DFT results

BaFe₂O₄ (Cmc2₁, No. 36) by HSE06 -> volume 15.6 Å³ per atom; vs experiment: volume 15.40 Å³/atom (diffraction)
MnNi₆Be₃Si₂ (P4/nmm, No. 129) by revTPSS -> volume 9.9 Å³ per atom
Ag₂Cu₃O₆ (P-1, No. 2) by r²SCAN -> volume 12.3 Å³ per atom
Ca3As2 (Cmcm) by r²SCAN -> volume 28.5 Å³ per atom